ordered Sc0.5In0.25Al0.25N (C2/m, No. 12), -0.8% uniaxial strain along [100] by r²SCAN -> mean atomic volume 11 Å³/atom
ScZrP2 (P4/mmm, No. 123) by BEEF-vdW -> calculated band gap 0.0 eV
YNiSi2 (Amm2, No. 38) by r²SCAN -> E_f -0.5 eV per atom
Ta2CrIr (P4/mmm, No. 123), -3.6% biaxial strain in the (001) plane, other dimensions held by PET-OMAD-S (machine-learned potential) -> lowest zone-centre optic mode frequency (negative when imaginary) 121.1 1/cm
HfSn3S6Te2 (P3m1, No. 156) by HSE06+D3(BJ) -> mean density of states in a window of roughly ±0.4 eV centred on EF 0.125 states/eV per atom
stannic oxide (SnO2) (P3_221, No. 154) by GGA-PBEsol (remark: without LO-TO splitting) -> maximum zone-center phonon frequency (no LO-TO splitting) 752 1/cm [experimental value: SnO2 (rutile, P42/mnm): highest zone-centre phonon 779.2 cm⁻¹ (powder, Raman)]
Mg2Zn2S3Se (P3m1), -1% uniaxial strain along [11-20] by HSE -> calculated band gap 2.9 eV
hR24-tungsten triboride by HSE -> mean density of states in a window of roughly ±0.2 eV centred on EF 0.083 states/eV per atom, Hill-averaged shear modulus GH 263.5 GPa, Young's modulus (Voigt–Reuss–Hill average) 615.5 GPa, C11 687.5 GPa, C12 103.4 GPa, C13 178.2 GPa
CoTeI (Pmmn, No. 59), +2.4% uniaxial strain along [100] by r²SCAN+rVV10 -> calculated band gap 0.0 eV
YV2Ga2 (I4/mmm, No. 139), at 10 GPa by GGA-PBEsol -> mean density of states in a window of roughly ±0.2 eV centred on EF 0.922 states/eV per atom
ordered ZnSe0.6S0.2Te0.2 (Cm, No. 8) by r²SCAN -> longitudinal sound speed in the polycrystalline material 4.465 km/s, vt (polycrystal) 2.402 km/s, Debye characteristic temperature from elastic data 280.2 K
TiTaWMo (Cmm2, No. 35) by GGA-PBEsol -> lowest zone-centre optic mode frequency (negative when imaginary) 83.77 1/cm, e-ph coupling constant 0.647, mean free path of electrons at 300 K 4.587 nm